We ran HSE on a complex of an O vacancy and a H interstitial in sinoite (Si2N2O) and found that its total magnetic moment in charge state -1 is 0 Bohr magnetons and its total magnetic moment in charge state -2 is 1 Bohr magnetons.

We ran r²SCAN on a neutral Al vacancy in orthorhombic YAlGeO5 in Pbam (Al-rich conditions) and found that its formation energy is 13.2 eV.

When paired Hf-on-Sb and Sb-on-Hf antisites in hexagonal Ni2HfSb in P6_3/mmc (charge: 0) is calculated with r²SCAN, the energy cost of swapping two nearby atoms is 3.30 eV.

We ran HSE on a Mg dopant on a Be site in wurtzite BeTe and found that its (0/2-) transition level above the valence band is 2.78 eV and its (0/2-) transition level below the conduction band is 0.13 eV.

We ran r²SCAN on the (001) facet of tetragonal BaPdIn2Sn in I4mm (outermost layer Ba, subsurface Sn) and found that its vacuum work function is 2.2 eV.

When the (110) facet of orthorhombic C6H12Cl2GeSe2 in Cmc2_1 (outermost layer H, subsurface Ge, from the bulk band edges) is calculated with r2SCAN+rVV10, the electron affinity χ is 2.2 eV.

When the (10-11) facet of hexagonal Pd3B in P6_322 (outermost layer a half layer of Pd, subsurface Pd and Pd) is calculated with r²SCAN, the tensile surface stress τ averaged over in-plane directions is 1.4 N/m.

When the (001) facet of triclinic LiInNb3Cl9 in P-1 (outermost layer In, subsurface Cl, from the bulk band edges) is calculated with HSE, the ionisation energy is 5.2 eV.

We ran r2SCAN+rVV10 with HSE06 band edges on a F dopant on an O site in triclinic C10H12CdN4O4 in P-1 (Wyckoff 2i, x = 0.13, y = 0.29, z = 0.89, at equilibrium with the decomposition phases) and found that its formation energy ΔEf with the Fermi level at the center of the bandgap is 2.43 eV.

When a Mg dopant on an Y site in xenotime YPO4 is calculated with r2SCAN with HSE06 band edges (remark: further charges may be stable), the (0/1-) acceptor level above the valence band is 1.36 eV and the (0/1-) acceptor level below the conduction band is 6.46 eV.

We ran r²SCAN on CaCu5-type YbNi5 and found that its V/N is 13 A^3/atom. As measured, YbNi5 (P6/mmm) has a volume of 13.41 Å³/atom (diffraction).

We ran r²SCAN on the (10-11) facet of rhombohedral Sc4IrCu2Al in R-3m (outermost layer a half layer of Al, subsurface Sc) and found that its tensile surface stress τ averaged over in-plane directions is 1.0 N/m.

When the (10-10) facet of hexagonal ScMn6Ge6 in P6/mmm (outermost layer 2 Ge, subsurface 4 Mn) is calculated with r²SCAN, the vacuum work function is 4.5 eV.

We ran r2SCAN with HSE06 band edges on S on F's site in LiBeN2H5F4 in Pna21 (site 4a at 0.2 0.89 0.8, in equilibrium with the phases into which the crystal would decompose) and found that its formation energy at the VBM for charge state +1 is -0.76 eV, its formation energy at the VBM for charge state 0 is 2.52 eV and its formation energy at the VBM for charge state -1 is 5.46 eV.

We ran r2SCAN+rVV10 with HSE06 band edges on a S antisite on the Se site in orthorhombic Bi2Se2S in Pnma (4c position, (x, y, z) = (0.22, 0.25, 0.3), growth chemical potentials minimizing the defect's E_form) (remark: further charges may be stable) and found that its formation energy ΔEf with the Fermi level at the center of the bandgap is 0.03 eV.

We ran HSE on the (100) surface of Dy4B4O11F2 in C2/c (ending in O over Dy, from the bulk band edges) (remark: 4f levels left out) and found that its electron affinity χ is 0.3 eV.

We ran r²SCAN on the (11-1) facet of monoclinic Ti4CN in P2_1/c (outermost layer Ti, subsurface Ti2CN) and found that its vacuum work function is 3.5 eV.

We ran r²SCAN on the (011) facet of high-temperature BaGeO3 (outermost layer BaO, subsurface O, from the bulk band edges) and found that its ionisation energy is 5.5 eV.

We ran r2SCAN+rVV10 with HSE06 band edges on a S vacancy in rhombohedral HfS2 in R-3m (6c position, (x, y, z) = (0, 0, 0.21), growth chemical potentials minimizing the defect's E_form) (remark: further charges may be stable) and found that its formation energy ΔEf with the Fermi level at the center of the bandgap is 1.09 eV.

We ran r2SCAN+rVV10 on the (201) facet of monoclinic As2Se2S in C2/m (outermost layer Se, subsurface S) and found that its tensile surface stress τ averaged over in-plane directions is 0.1 N/m.

When the (010) facet of orthorhombic Cu2SiSeS2 in Imm2 (outermost layer Cu, subsurface S, from the bulk band edges) is calculated with r²SCAN, the electron affinity χ is 4.2 eV.

We ran r2SCAN+U on the (001) facet of orthorhombic CaCr2O4 in Pnma (outermost layer O, subsurface CaO) and found that its displacement of surface oxygen atoms away from the middle of the slab is -0.13 Å.

When monoclinic ZnBe2Se3 in Cc is calculated with r²SCAN, the E_form is -0.9 eV atom⁻¹.

We ran r2SCAN with HSE06 band edges on a substitutional In dopant in cubic diamond (C) (in the growth environment that most promotes this defect) and found that its formation energy at the VBM for charge state +2 is 14.23 eV, its formation energy at the VBM for charge state +1 is 14.32 eV, its formation energy at the VBM for charge state 0 is 15.29 eV and its formation energy at the VBM for charge state -1 is 17.13 eV.

When the (100) facet of C15 CaAl2 in Fd-3m (outermost layer Ca, subsurface 2 Al) is calculated with r²SCAN, the vacuum work function is 2.6 eV.

We ran r2SCAN with HSE06 band edges on interstitial F in tetragonal AcSF in P4/nmm (in the growth environment that most promotes this defect) and found that its formation energy at the VBM for charge state +1 is 0.51 eV and its formation energy at the VBM for charge state -1 is 3.58 eV.

We ran r2SCAN with HSE06 band edges on F on O's site in Ca2SnO4 in Pbam (site 4h at 0.14 0.81 0.5) and found that its number of unpaired electrons in the +1 charge state is 0.00, its number of unpaired electrons in the 0 charge state is 1 and its number of unpaired electrons in the -1 charge state is 0.00.

When the (100) facet of monoclinic CH3CoNa3O7P2 in P2_1/m (outermost layer O (out of PO), subsurface 2 H, C, P (out of PO) and Na) is calculated with r2SCAN+rVV10, the displacement of surface oxygen atoms away from the middle of the slab is 0.07 Å.

When a N dopant on an O site in monoclinic SrSnV2O8 in C2/c (8f (0.23, 0.23, 0.21)) is calculated with HSE, the (3+/2+) triple donor level above the valence band is 0.50 eV, the (3+/2+) triple donor level below the conduction band is 4.35 eV, the (0/1-) acceptor level above the valence band is 2.33 eV and the (0/1-) acceptor level below the conduction band is 2.52 eV.

We ran r2SCAN+rVV10 with HSE06 band edges on a F vacancy in monoclinic Sn5(BF4)F9 in P2_1/c (site multiplicity 4, Wyckoff letter e, coordinates 0.12 0.02 0.5) (remark: further charges may be stable) and found that its number of unpaired electrons in the +1 charge state is 0.00, its number of unpaired electrons in the 0 charge state is 1 and its number of unpaired electrons in the -1 charge state is 0.00.

We ran r²SCAN on the (0001) surface of Tl4V2O7 in P-3m1 (ending in Tl over 3 O, from the bulk band edges) and found that its electron affinity χ is 2.6 eV.

When a Zr vacancy in orthorhombic KCuZrS3 in Cmcm (in the growth environment that most promotes this defect) is calculated with r2SCAN with HSE06 band edges, the formation energy ΔEf with the Fermi level at the center of the bandgap is 1.64 eV.